With GGA-PBEsol, we obtain for a two-dimensional structure of HfZrP$_2$Cl$_2$ (remark: doubtful) a conduction band minimum below the vacuum level of 4.62 eV.
Calculations on PdAgSn2Al2 [P-6m2] with PET-OMat-S (machine-learned potential) yield a ΔH$_f$ of -0.08 eV/atom.
Calculations on Hf$_2$Zr$_2$C$_3$N [#166] (-1% (0001) biaxial strain) with r²SCAN yield a strain perpendicular to the (0001) plane of 0.500 %.
Calculations on rock-salt lead sulfide with DFT-LDA yield a volume of 24.5 Å3/atom. In experiments on it, the volume is 26.15 Å³/atom (diffraction).
Calculations on wurtzite GaP [P63mc] (+0.5% uniaxial strain along [11-20]) with GGA-PBEsol (remark: doubtful) yield an average electronic part of the relative permittivity of 10.38 and an isotropically averaged refractive index n(λ → ∞) of 3.223. Experimentally, unstrained GaP (F-43m) has a refractive index of 3.2 (optical region). Experimentally, unstrained GaP (zincblende, F-43m) has an electronic permittivity of 9.11 (300 K, derived from refractive index data).
Calculations on MoSSe [#187] (at 1 GPa) with PBE+D3(BJ) yield a calculated minimum vertical band gap of 0.901 eV.
Calculations on HfZrNbN3 [I4mm] (+2% biaxial strain in the (110) plane) with r²SCAN yield a volume of 11.9 Å3/atom.
Calculations on a two-dimensional structure of Hf$_2$TiSe$_6$ (+1% uniaxial strain along the shortest lattice vector) with PET-OMat-S (machine-learned potential) yield an E$_{strain}$ of 0.759 meV atom⁻¹ and a σ$_{2D}$ (uniaxial, tensile positive) of 0.614 N/m.
Calculations on BiFeO$_3$ (bismuth ferrite) [#161] with GGA-PBEsol (remark: not the ground state) yield a volume of 11.5 Å3/atom. Experimentally, it has a volume of 12.46 Å³/atom (298 K, diffraction).
With PET-OMat-S (machine-learned potential), we obtain for NbW$_2$C$_3$ [#194] an incompressibility of 257 GPa.
Calculations on GeSi2O6 [C222] with GGA-PBEsol yield a calculated band gap of 4.60 eV.
With HSE, we obtain for CuZnS2 [Pmc21] a calculated band gap of 0.00 eV.
Calculations on VSi$_3$C$_4$ [#156] with HSE03 yield a net spin moment of 0.12 μ_B/atom.
With DFT-LDA, we obtain for InAl$_2$GaS$_6$ [#146] (+3.6% (11-20) biaxial strain) an electron effective mass m* of 0.14 m0.
With optB88-vdW, we obtain for TlAlSSe [#160] (+2.25% (0001) biaxial strain) a volume of 23.7 Å3/atom.
Calculations on SrSn$_3$O$_4$ [#8] (same cell size and shape as BaSn$_3$O$_4$) with HSE06@PBE yield a calculated minimum vertical band gap of 1.361 eV.